Formula & Symmetry & Case & Method & Remark & Result & observed \\
\hline
h-BN & P63/mmc & +1.5% biaxial strain in the (0001) plane & rev-vdW-DF2 & doubtful & harmonic average of the effective mass of holes over crystal directions 0.949 mₑ & - \\
TlGaTe2 & P-6m2 & - & PET-OMat-S (machine-learned potential) & doubtful: it includes the strain energy of another functional's geometry & formation energy per atom -0.19 eV/atom & - \\
Ni & Fm-3m & - & revPBE & - & cell volume per atom 11.1 Å³/atom & volume = 10.94 Å³/atom (293 K, diffraction) \\
SnZnSeTe & P3m1 & - & SevenNet-l3i5 (machine-learned potential) & - & second-order elastic constant C11 48.71 GPa; second-order elastic constant C12 21.97 GPa; second-order elastic constant C13 14.71 GPa; second-order elastic constant C33 46.35 GPa; second-order elastic constant C44 -1.10 GPa & - \\